First-principles data

## Sn$_2$Ge$_2$SeTe$_3$ [Pm]
HSE06@PBE results
calculated minimum direct band gap: 0.742 eV

## 4H-GaN, initial symmetry P63mc
GW (G₀W₀@PBE) results
calculated minimum direct band gap: 2.042 eV
experiment: GaN (wurtzite, P63mc): band gap = 3.5 eV (300 K)

## BiLi$_6$As [P4/mmm]
DFT-PBEsol results
calculated minimum direct band gap: 0.663 eV

## BaSe [Fm-3m], keeping the BaS lattice
DFT (LDA) results
calculated minimum direct band gap: 1.571 eV
experiment: unstrained BaSe (NaCl structure, Fm-3m): smallest direct gap = 3.66 eV (2 K, at X)

## NbYO$_4$ [P2$_1$/c]
HSE06@PBE results
calculated minimum direct band gap: 4.123 eV
experiment: NbYO4 (monoclinic fergusonite, C2/c): band gap = 4.56 eV (powder, 300 K, diffuse reflectance)

## Al$_3$PSb$_2$ [Imm2], keeping the Ga$_3$PSb$_2$ lattice
PBE0 results
calculated minimum direct band gap: 2.206 eV

## SnHfSi$_2$O$_8$ [I-4m2]
DFT-HSE06 results
calculated minimum direct band gap: 4.631 eV

## bulk Janus 3R-MoSSe
optB88-vdW results
calculated minimum direct band gap: 1.641 eV

## InGaLi$_2$O$_4$ [C2/m]
DFT-HSE06 results
calculated minimum direct band gap: 4.732 eV

## In3Al2Sb5 [Imm2]
DFT-PBE results
calculated minimum direct band gap: 0.415 eV

## MnCsI$_3$ [P6$_3$/mmc]
DFT-HSE06 results
calculated minimum direct band gap: 3.959 eV
largest atomic spin magnetic moment: 4.516 μB
experiment: ordered moment = 3.7 μB (powder, for Mn, neutron diffraction)

## low quartz (SiO$_2$), under uniaxial strain of +2% in the [0001] direction, other dimensions fixed
WC results
calculated minimum direct band gap: 5.963 eV
experiment: unstrained SiO2 (P42/mnm): optical gap = 8.75 eV (single crystal, 290 K, optical absorption threshold)

## AgLi$_2$F$_3$ [P-3m1]
DFT-PBEsol results
calculated minimum direct band gap: 2.289 eV

## zincblende AlP
DFT-r2SCAN results
calculated minimum direct band gap: 3.941 eV
experiment: smallest direct gap = 3.62 eV (experimental value from Madelung's handbook)

## cristobalite-like GeSe$_2$ [I-42d]
DFT (LDA) results
calculated minimum direct band gap: 1.551 eV
experiment: GeSe2 (P21/c): band gap = 2.74 eV (at an unstated temperature)

## SrCaSn2O6 [P4/mmm], on the lattice of SrCaRu2O6
vdW-DF-cx results
calculated minimum direct band gap: 2.734 eV